DFT results

Ba2Sn (Pnma) was studied in r2SCAN+rVV10, where its volume equals 43.2 Å³ per atom. Within r2SCAN+rVV10, AuSiP (R3m) is found to have a volume of 20.0 Å³ per atom. Within r2SCAN+rVV10, Cs4PdAu2H12 (P4/mmm) is found to have a volume of 18.6 Å³ per atom. Within r2SCAN+rVV10, CeNF (R-3m) is found to have a volume of 14.3 Å³ per atom. Within PBE0, rutile MgF2 (P42/mnm) is found to have a volume of 11.0 Å³ per atom. Measurements on MgF2 (P42/mnm) find a volume of 10.73 Å³/atom (diffraction). Within DFT (r2SCAN), TlAcSe2 (I41/amd) is found to have a volume of 33.7 Å³ per atom. Within DFT-PBEsol, PaAu2Al2 (I4/mmm) is found to have a volume of 19.2 Å³ per atom. CaPt2Ge2 (P4/nmm) was studied in DFT-PBEsol, where its volume equals 18.5 Å³ per atom. SnI2 (Pmmn) was studied in optB86b-vdW, where its volume equals 41.2 Å³ per atom. Within DFT (r2SCAN), ordered W0.5Mo0.5O3 (Pc) is found to have a volume of 13.2 Å³ per atom. Cs3Tl3WO6 (R3) was studied in DFT (r2SCAN), where its volume equals 21.7 Å³ per atom. SbTe2 (P-3m1) was studied in vdW-DF3-opt2, where its volume equals 31.7 Å³ per atom. Ir4Zn3Ge (Im-3m) was studied in DFT (r2SCAN), where its volume equals 13.6 Å³ per atom. Cd3(BO3)As (R3c) was studied in DFT (r2SCAN), where its volume equals 15.4 Å³ per atom. Within r2SCAN+rVV10, layered LiNbO2 is found to have a volume of 9.4 Å³ per atom. Experimentally, it has a volume of 9.66 Å³/atom (diffraction). CsSnF5 (Cm) was studied in DFT (r2SCAN), where its volume equals 16.5 Å³ per atom.